Simulation summary

Formula	Case	Method	Volume [Å³ per atom]	expt.
cubic perovskite barium bismuth oxide	under 6 GPa pressure	MACE-MPA-0 (machine-learned potential)	16.5	BaBiO3 (C2/m) at ambient pressure: volume = 16.51 Å³/atom (diffraction)